Calculated properties

crystal, space group, system, theory, remark, result, measured
TiSiC₂, Cm, under biaxial strain of +2.4% in the (001) plane, B3LYP+D3(BJ), -, calculated bandgap 2.11 eV, -
MnP-type NiSi, -, applied [010]–[100] shear of +6.75%, DFT (LDA), -, average nearest-neighbour interatomic distance 2.240 Å; shortest Si–neighbor distance in the first coordination shell 2.240 Å; maximum distance from Si to its first-shell neighbors 2.700 Å, -
SnTiS₄, -, freestanding sheet, optB88-vdW, doubtful, workfunction 6.56 eV, -
AuInO, Cmme, -, r2SCAN+D3(BJ), -, DOS within ~0.2 eV of E_F 0.076 states/eV per atom, -
TaAs₂, C2/m, -, DFT-r2SCAN, -, mean atomic volume 18.1 Å³/atom, -
SnZrSe₄, -, "freestanding sheet, uniaxial ΔL/L_0 = +2% along the in-plane direction orthogonal to a shortest lattice vector", optB88-vdW, -, calculated bandgap 0.00 eV, -
Ti₆BSi₂, P6̄2m, under biaxial strain of +1.6% in the (0001) plane, DFT-PBEsol, -, DOS within ~0.2 eV of E_F 0.634 states/eV per atom; energy difference ΔE with respect to the unstrained lattice 6.674 meV/atom; average in-plane stress (tensile positive) 4.726 GPa, -
Al₆P₅As, P3m1, -, WC, -, calculated min. direct gap 2.122 eV, -
AlGaIn₂N₄, P3m1, -, HSEsol, -, calculated bandgap 1.35 eV, -
CuPdTi₂, Pmm2, -, DFT (LDA), doubtful: it includes the strain energy of another functional's geometry, enthalpy of formation -0.33 eV per atom, -
FeNi₃, I4/mmm, under biaxial strain of +2.4% in the (001) plane, DFT-PBEsol, -, perpendicular strain ε_⊥ along the (001) normal -2.861 %, -
CoIrNi2CuAl5, Pm, -, DFT-PBE, doubtful: it includes the strain energy of another functional's geometry, enthalpy of formation -0.59 eV per atom, -
SiC, P3m1, under biaxial strain of -3% in the (101̄0) plane, PET-OMAD-S (machine-learned potential), -, mean atomic volume 9.9 Å³/atom, unstrained SiC (R3m): volume 10.35 Å³/atom (diffraction)
hexagonal Na₃P, -, -, RPBE, -, calculated min. direct gap 0.388 eV, -
GaCrZn₂O₅, P6₃/mmc, -, PBE+U, -, maximum spin magnetic moment on a single atom 3.040 μ_B, -
TiNb₂HfO₈, Pm, [100] axis strained uniaxially by +1.2%, DFT (LDA), -, DOS within ~0.4 eV of E_F 0.438 states/eV per atom, -